{"compound": "trigonal Ga2PSb", "space_group": "P3m1", "system": "at the lattice parameters of In2PSb", "method": "DFT (r2SCAN)", "density of states within about 0.2 eV of the Fermi energy [states/eV per atom]": 0.078}
{"compound": "trigonal Al3P2As", "space_group": "P3m1", "method": "PBEsol+D3", "lowest optical-branch frequency at the BZ center (negative for an imaginary mode) [cm^-1]": 72.44}
{"compound": "Ru2PtNi", "space_group": "P4/mmm", "method": "DFT (PBEsol)", "lowest optical-branch frequency at the BZ center (negative for an imaginary mode) [cm^-1]": 91.26}
{"compound": "tetragonal GaBP2", "space_group": "P-4m2", "method": "DFT (PBE)", "polycrystalline shear wave velocity [km s⁻¹]": 4.696, "elastic-constant Debye temperature TD [K]": 613.7}
{"compound": "antiperovskite ZnCNi3", "method": "DFT (PBE)", "density of states within about 0.2 eV of the Fermi energy [states/eV per atom]": 0.840}
{"compound": "tetragonal lead tin arsenide (PbSnAs2)", "space_group": "I-42d", "method": "DFT (PBEsol)", "formation energy [eV/atom]": 0.1}
{"compound": "Pb6SSe3Te2", "space_group": "Pm", "system": "-3% uniaxial strain along [001]", "method": "PET-OMat-S (machine-learned potential)", "volume per atom [Å³/atom]": 31}
{"compound": "Ti2SiGe", "space_group": "P-6m2", "method": "DFT (r2SCAN)", "volume per atom [Å³/atom]": 17}
{"compound": "monoclinic HfSeTe", "space_group": "C2/m", "system": "-1.5% axial strain in the [010] direction", "method": "PBE+D3(BJ)", "d_max from Te to its first coordination shell [Å]": 2.887, "mean transverse strain ε_trans [%]": 0.263}
{"compound": "BaMnO3", "space_group": "P63mc", "system": "+1.5% biaxial strain in the (0001) plane", "method": "PBEsol+U", "net magnetic moment μ [Bohr magnetons per atom]": 0.6}
{"compound": "orthorhombic zirconium hafnium silicide (ZrHf7Si8)", "space_group": "Pmmm", "system": "at p = 8 GPa", "method": "DFT (r2SCAN)", "volume per atom [Å³/atom]": 16}
{"compound": "monoclinic tantalum tungsten platinum silicide (Ta2WPtSi4)", "space_group": "Pm", "system": "+1.5% axial strain in the [010] direction", "method": "DFT (PBE)", "unit-cell parameter a [Å]": 4.731, "lattice parameter b [Å]": 4.244, "unit-cell edge length c [Å]": 6.128, "mass density [g/cc]": 11.66, "average nearest-neighbor distance [Å]": 2.502, "minimum first-shell distance around W [Å]": 2.478}
{"compound": "trigonal Al3PAs2", "space_group": "P3m1", "system": "+1.5% equibiaxial strain in (0001)", "method": "SevenNet-l3i5 (machine-learned potential)", "energy relative to the unstrained structure [meV/atom]": 4.705, "average in-plane stress (tensile positive) [GPa]": 2.184}
{"compound": "trigonal Cd2SSe", "space_group": "P3m1", "system": "at p = 1 GPa", "method": "Stillinger-Weber (force field)", "volume per atom [Å³/atom]": 26}
{"compound": "tetragonal iridium(IV) oxide", "space_group": "P42/mnm", "system": "+0.5% equibiaxial strain in (110)", "method": "MACE-MPA-0 (machine-learned potential)", "volume per atom [Å³/atom]": 11, "expt.": "unstrained IrO2 (P42/mnm): volume = 10.68 Å³/atom (diffraction)"}
{"compound": "monoclinic Pb3GeO4", "space_group": "Cm", "method": "DFT (LDA)", "calculated E_gap [eV]": 1.3}
{"compound": "hexagonal Cr2SbTe", "space_group": "P-6m2", "system": "(0001) biaxial strain, ε∥ = +2.4%, ε⊥ = 0", "method": "hybrid DFT (HSE06)", "calculated E_gap [eV]": 0.0}
{"compound": "baddeleyite-type titanium(IV) oxide", "method": "DFT (PBEsol)", "elastic-constant Debye temperature TD [K]": 734.5, "expt.": "TiO2 (rutile, P42/mnm): Debye temperature = 760 K"}
{"compound": "tetragonal copper zinc titanium sulfide (Cu2ZnTiS4)", "space_group": "I-42m", "method": "PET-OMAD-S (machine-learned potential)", "elastic constant C44 [GPa]": 21.09}
{"compound": "rhombohedral InBN2", "space_group": "R3m", "method": "DFT (LDA)", "calculated E_gap [eV]": 0.9}
{"compound": "hexagonal K2NCl", "space_group": "P-6m2", "method": "PET-MAD-S 1.6 (machine-learned potential)", "elastic constant C11 [GPa]": 19.38, "elastic constant C12 [GPa]": 22.97, "elastic constant C13 [GPa]": 3.92, "elastic constant C33 [GPa]": 21.43, "elastic constant C44 [GPa]": 7.09}
{"compound": "trigonal yttrium lutetium aluminum oxide (YLuAl2O6)", "space_group": "P-3m1", "system": "+0.8% equibiaxial strain in (10-10)", "method": "MACE-MPA-0+D3(BJ) (machine-learned potential)", "energy relative to the unstrained structure [meV/atom]": 1.213, "average in-plane stress (tensile positive) [GPa]": 2.099}
{"compound": "rhombohedral Cr2CN", "space_group": "R-3m", "system": "NSP calculation", "method": "DFT (PBEsol)", "density of states within about 0.4 eV of the Fermi energy [states/eV per atom]": 1.230, "energy relative to the FM-initialized state [meV per Cr atom]": 79.03}
{"compound": "kesterite copper zinc tin selenide", "system": "-1.5% equibiaxial strain in (001)", "method": "PBE+D3(BJ)", "energy relative to the unstrained structure [meV/atom]": 2.018, "average in-plane stress (tensile positive) [GPa]": -0.918}
{"compound": "rhombohedral yttrium aluminum nitride (YAlN2)", "space_group": "R-3m", "method": "DFT (PBE)", "εs": 37}
{"compound": "Hf3Si3N8", "space_group": "Pm", "system": "on the lattice of Ge3Si3N8", "method": "PW91", "calculated lowest direct bandgap [eV]": 1.647}
{"compound": "InAlO3", "space_group": "R3c", "method": "DFT (PBE)", "elastic constant C33 [GPa]": 239.5, "elastic constant C44 [GPa]": 84.01, "Poisson's ratio νH in the Hill approximation": 0.263, "polycrystalline longitudinal sound velocity [km s⁻¹]": 7.005, "polycrystalline shear wave velocity [km s⁻¹]": 3.974, "elastic-constant Debye temperature TD [K]": 599.9}
{"compound": "orthorhombic Mo2Se3Te", "space_group": "Imm2", "system": "+1.5% equibiaxial strain in (010)", "method": "DFT (LDA)", "directionally averaged hole effective mass (harmonic mean) [mₑ]": 0.970}
{"compound": "Hf3N4", "space_group": "I-43d", "system": "+1.6% biaxial strain in the (001) plane", "method": "SevenNet-l3i5 (machine-learned potential)", "energy relative to the unstrained structure [meV/atom]": 2.327, "average in-plane stress (tensile positive) [GPa]": 1.583}
{"compound": "orthorhombic InAlNSb", "space_group": "Pmm2", "method": "DFT (PBE)", "remark": "without LO-TO splitting", "maximum zone-center phonon frequency (no LO-TO splitting) [cm^-1]": 699}
{"compound": "SnGe7", "space_group": "P-43m", "method": "DFT (PBE)", "lowest optical-branch frequency at the BZ center (negative for an imaginary mode) [cm^-1]": 61.97}
{"compound": "tetragonal cesium yttrium oxide (CsYO2)", "space_group": "P4mm", "method": "MACE-MPA-0 (machine-learned potential)", "formation energy [eV/atom]": -2.3}